Computed values

- MgZn<sub>3</sub>O<sub>4</sub> (P3m1), biaxially strained by -1.6% in the (0001) plane: HSE06@PBE theoretical lowest direct bandgap 2.994 eV; vs experiment: Mg0.25Zn0.75O (alloy, wurtzite, P63mc): band gap = 3.8 eV (film, 300 K, optical absorption)
- Sc5InN6 (C2/m): DFT (PBE) theoretical lowest direct bandgap 1.243 eV
- Ge<sub>2</sub>N<sub>2</sub>O (Cmc2<sub>1</sub>), biaxially strained by -2.4% in the (100) plane: DFT (PBE) theoretical lowest direct bandgap 2.753 eV
- In<sub>4</sub>Se<sub>3</sub>S (P3m1): HSE06 hybrid DFT theoretical lowest direct bandgap 1.182 eV